Simulation summary

HSEsol gives TiZrSn2O6 (space group Amm2) (remark: doubtful: the step to a band edge, which was taken from another method's bands, may not hold here) a computed energy gap of 2.69 eV.
PBE0@PBE predicts that InNbO4 (space group P-4m2) (at 6 GPa) has a computed energy gap of 4.68 eV.
PBE+rVV10L gives TiWSe2Te2 (space group P-6m2) (+1% (0001) biaxial strain) a computed energy gap of 0.00 eV.
AM05 predicts that Ta2SrBa3O9 (space group P-3m1) (-0.8% (11-20) biaxial strain) has a computed energy gap of 3.42 eV.
GLLB-SC predicts that HfAl2CaO6 (space group Imm2) (P = 8 GPa) has a computed energy gap of 7.10 eV.
When SiC (24R, R3m) at ambient pressure is measured, the band gap is 2.73 eV (8 K, exciton energy gap). GFN1-xTB (tight binding) gives 24R-silicon carbide (P = 8 GPa) a computed energy gap of 2.12 eV.
When unstrained FeAl (Pm-3m) is measured, the band gap is 0 eV (metallic, no gap). revPBE gives B2 iron monoaluminide (+1.6% (001) biaxial strain) a computed energy gap of 0.00 eV.
PBEsol predicts that Ir3LaSi2 (space group P6/mmm) (fixed LaIr3Ge2 cell) has a computed energy gap of 0.00 eV.
In experiments on GaAs0.25Sb0.75 (alloy, F-43m), the band gap is 0.68 eV (polycrystal, 300 K, optical). PBEsol predicts that Ga4Sb3As (space group R3m) has a computed energy gap of 0.00 eV.
PW91 predicts that InAgOS (space group P3m1) (P = 2 GPa) has a computed energy gap of 0.00 eV.
r²SCAN gives Sn3CdS4 (space group P4mm) (P = 6 GPa) a computed energy gap of 0.00 eV.
TPSS gives Al2AsSb (space group P-4m2) a computed energy gap of 0.82 eV.